Simulation summary

GeSc₂Te₄ (C2/m, No. 12), P on the Te site (PTe) by the study of a defect (r2SCAN+rVV10, against HSE06's band edges) → ΔHf of the defect at EF = E_VBM + Eg/2 in its most favorable growth limit 0.62 eV, mid-gap defect formation energy minimised over sites and allowed chemical potentials 0.62 eV
In2Se3 (P1), no spin by r2SCAN+rVV10 → volume per atom 26.4 Å3/atom [experiment: In2Se3 (R-3m): volume = 27.85 Å³/atom (diffraction)]